Calculated properties

At the HSE06 hybrid DFT level, monoclinic Bi2SO6(001) (space group C2/c) (film thickness 15.6 Å) shows an IP of 6.63 eV.
At the optB88-vdW level, rhombohedral TlAsTe2(11-20) (space group R3m) (film thickness 8.3 Å) shows an IP of 4.64 eV.
According to vdW-DF, monoclinic YCuSTe(010) (space group P21/c) (film thickness 11.0 Å) has an IP of 5.09 eV.
At the DFT (PBEsol) level, orthorhombic Sr2ZnSb2(100) (space group Cmc21) (film thickness 9.2 Å) shows an IP of 3.75 eV.
At the r2SCAN+rVV10 level, a two-dimensional structure of HfSn2S3Se3 (remark: doubtful) shows an IP of 6.32 eV.
According to DFT-LDA, the (110) facet of cubic cesium hexachloroselenate(IV) (space group Fm-3m) (film thickness 14.5 Å) has an IP of 6.96 eV.
According to TM, monoclinic IrSbP(010) (space group P21/c) (film thickness 6.2 Å) has an IP of 5.04 eV.
According to HSE06 hybrid DFT, tetragonal K2MgGeS4(100) (space group I-42m) (film thickness 7.6 Å) has an IP of 6.95 eV.
At the HSE06 hybrid DFT level, cubic Rb2KCoH6(110) (space group Fm-3m) (film thickness 5.9 Å) shows an IP of 4.01 eV.
At the HSE06 hybrid DFT level, the (110) surface of MgSnBi2 (space group I-42d) (9.5 Å film) shows an IP of 4.68 eV.
In experiments on BaCuSeF (P4/nmm), the ionisation energy is 5.17 eV (film, XPS/UPS). At the DFT (PBEsol) level, the (100) surface of BaCuSeF (space group P4/nmm) (8.3 Å film) shows an IP of 3.43 eV.
At the r2SCAN meta-GGA level, a sheet of SnSSe (space group P2/m) (2 layers) shows an IP of 6.46 eV.